Calculated properties

ZrPt₃SSe₇ (Cm) by HSE06 => calculated band gap 0.48 eV
IrAg₇ (Fm-3m), at 12 GPa by PBEsol => calculated band gap 0.00 eV
W3As4 (I4/mmm) by HISS+SOC => calculated band gap 0.00 eV
SnPbCd₂Br₄I₄ (P-1) by r2SCAN+rVV10+SOC => calculated band gap 2.25 eV
lead disulfide (PbS₂) (Pnma) by v2-sregTM => calculated band gap 0.40 eV
BaSrP₂O₆ (Cm) by r2SCAN => calculated band gap 0.86 eV
zinc monoselenide (ZnSe) (P4₂/mnm), +0.75% equibiaxial strain in (100) by PBEsol => calculated band gap 1.32 eV [observed: unstrained ZnSe (zincblende, F-43m): band gap = 2.7 eV (298 K)]
C₂H₃AuClN (P2₁/m), at 0.5 GPa by M08-SO => calculated band gap 6.65 eV
InTaNi₂ (P4/mmm) by r2SCAN+rVV10 => calculated band gap 0.00 eV
Pd7Cd (Fm-3m), -1.2% biaxial strain in the (110) plane by HSE06 => calculated band gap 0.00 eV
La₄Ti₃O₁₂ (R-3), -0.8% equibiaxial strain in (0001) by evGW@r2SCAN => calculated band gap 5.73 eV [observed: unstrained La4Ti3O12 (R-3): band gap = 3.95 eV (powder, diffuse reflectance onset)]
Y₂Ni₃ZnGe₄ (P-4m2) by HSE06 => calculated band gap 0.00 eV
MgAl₂GeO₆ (P-3m1), -0.8% equibiaxial strain in (0001) by GW (G0W0 from HSE06) => calculated band gap 3.54 eV
BaAs₃ (P2₁/c) by PBEsol => calculated band gap 0.85 eV
C₄H₆Cl₁₀Ge₄ (P-1), +1% strain along the [010] axis, no transverse cell relaxation by HSE06+D3 => calculated band gap 5.36 eV
LaCdIn₂Al₄ (P4/mmm), +1.5% [110] uniaxial strain by HSE06 => calculated band gap 0.00 eV